Benchmark for Fe (Fm-3m)

### Lattice constant a
| source | value | notes |
|---|---|---|
| PBEsol | 3.408 Å | calculated |
| r2SCAN | 10.23 Å | calculated |
| lab | 3.591 Å | γ, fcc, 295 K |

### Volume
| source | value | notes |
|---|---|---|
| PBE | 10.53 Å³/atom | calculated |
| PET-OMAD-S (machine-learned potential) | 9.858 Å³/atom | calculated |
| PBEsol | 9.892 Å³/atom | calculated |
| MEAM (force field) | 11.77 Å³/atom | calculated |
| EAM (force field) | 12.24 Å³/atom | calculated |
| AM05 | 9.83 Å³/atom | calculated |
| SevenNet-0 (machine-learned potential) | 10.67 Å³/atom | calculated |
| LDA | 9.606 Å³/atom | calculated |
| PW91 | 10.31 Å³/atom | calculated |
| PET-OMat-S (machine-learned potential) | 10.33 Å³/atom | calculated |
| MACE-MPA-0 (machine-learned potential) | 10.29 Å³/atom | calculated |
| SevenNet-l3i5 (machine-learned potential) | 10.66 Å³/atom | calculated |
| CHGNet 0.3.0 (machine-learned potential) | 10.68 Å³/atom | calculated |
| rVV10 | 10.71 Å³/atom | calculated |
| lab | 11.58 Å³/atom | diffraction |